Q: What does DFT (r2SCAN) give for FeAl (iron monoaluminide) (P4/mmm)?
A: The magnetic moment per atom is 0.0 μ_B/atom.

Task: estimate the DFT (r2SCAN) result for AcGaGe (P6₃/mmc).
Answer: magnetic moment per atom 0.0 μ_B/atom

Q: What does r2SCAN+rVV10 give for Zr₂Te₂IBr (Pmn2₁)?
A: The magnetic moment per atom is 0.0 μ_B/atom.

Q: What does DFT (r2SCAN) give for TaReO₆ (P2₁)?
A: The magnetic moment per atom is 0.0 μ_B/atom.

Q: What does DFT (PBE) give for KLa2Pa2As5 (R-3m)?
A: The magnetic moment per atom is 0.0 μ_B/atom.

Q: What does DFT (r2SCAN) give for AgAl₅S₈ (F-43m)?
A: The magnetic moment per atom is 0.0 μ_B/atom.

Q: What does DFT (r2SCAN) give for RhZnSb (Pnma)?
A: The magnetic moment per atom is 0.0 μ_B/atom.

Q: What does DFT (r2SCAN) give for Sc₂Ni₂PbBi (P-4m2)?
A: The magnetic moment per atom is 0.0 μ_B/atom.

Task: estimate the hybrid DFT (HSE06) result for Pr₄O₄Se₃ (Amm2) (remark: 4f moments left out).
Answer: magnetic moment per atom 0.0 μ_B/atom

Q: What does DFT (r2SCAN) give for cubic Laves phase PrPt₂ (remark: 4f moments left out)?
A: The magnetic moment per atom is 0.0 μ_B/atom.

Q: What does DFT (r2SCAN) give for SrPd₃ (Pm-3m)?
A: The magnetic moment per atom is 0.0 μ_B/atom.

Q: What does r2SCAN+rVV10 give for Mg₂InNbO₆ (R3)?
A: The magnetic moment per atom is 0.0 μ_B/atom.

Q: What does DFT (r2SCAN) give for K₃VMo₃O₁₃·2H₂O (C2/m)?
A: The magnetic moment per atom is 0.0 μ_B/atom.

Q: What does DFT (r2SCAN) give for NaBi2Te4 (R-3m)?
A: The magnetic moment per atom is 0.0 μ_B/atom.

Task: estimate the r2SCAN+U result for BaFeO₃ (R3m).
Answer: magnetic moment per atom 0.0 μ_B/atom
Experiment gives BaFeO3 (cubic perovskite, Pm-3m) a saturation moment per atom of 0.7 μB (powder, in a saturating field, magnetisation).

Task: estimate the DFT (PBE) result for CsLi₂Pt₆ (P-62m).
Answer: magnetic moment per atom 0.0 μ_B/atom

Q: What does DFT (r2SCAN) give for ordered Ga₀.₅Al₁.₅O₃ (R3)?
A: The magnetic moment per atom is 0.0 μ_B/atom.

Task: estimate the r2SCAN+rVV10 result for IrAsSe (P2₁3).
Answer: magnetic moment per atom 0.0 μ_B/atom

Q: What does DFT (r2SCAN) give for gamma-lithium metaborate?
A: The magnetic moment per atom is 0.0 μ_B/atom.

Task: estimate the DFT (r2SCAN) result for Nd2NiSb2 (P-4m2) (remark: 4f moments left out).
Answer: magnetic moment per atom 0.0 μ_B/atom

Task: estimate the DFT (r2SCAN) result for perovskite sodium metaantimonate (Pnma).
Answer: magnetic moment per atom 0.0 μ_B/atom

Q: What does DFT (r2SCAN) give for CaRu₆P₄ (P-6m2)?
A: The magnetic moment per atom is 0.0 μ_B/atom.

Task: estimate the DFT (r2SCAN) result for LiCr4Ga8 (I4/mmm).
Answer: magnetic moment per atom 0.0 μ_B/atom

Task: estimate the DFT (r2SCAN) result for Ca₂Ru₂Al (Cmce).
Answer: magnetic moment per atom 0.0 μ_B/atom

Task: estimate the r2SCAN+rVV10 result for KSc2F7 (C2/m).
Answer: magnetic moment per atom 0.0 μ_B/atom

Task: estimate the r2SCAN+rVV10 result for Be₂ZrTe₄ (R-3m).
Answer: magnetic moment per atom 0.0 μ_B/atom

Task: estimate the DFT (r2SCAN) result for HoNiSb (F-43m) (remark: 4f moments left out).
Answer: magnetic moment per atom 0.0 μ_B/atom

Q: What does DFT (r2SCAN) give for Cu3Ta7O19 (P63/m)?
A: The magnetic moment per atom is 0.0 μ_B/atom.

Q: What does DFT (PBEsol) give for Rb₂RaH₄ (I-42d)?
A: The magnetic moment per atom is 0.0 μ_B/atom.

Task: estimate the vdW-DF3-opt2 result for Ba₂IrI₂ (R-3m) (remark: the magnetic order is undecided).
Answer: magnetic moment per atom 0.2 μ_B/atom

Q: What does r2SCAN+rVV10 give for KY₂CuTe₄ (R3m)?
A: The magnetic moment per atom is 0.0 μ_B/atom.

Q: What does r2SCAN+rVV10 give for LaRhSi (P4/nmm)?
A: The magnetic moment per atom is 0.0 μ_B/atom.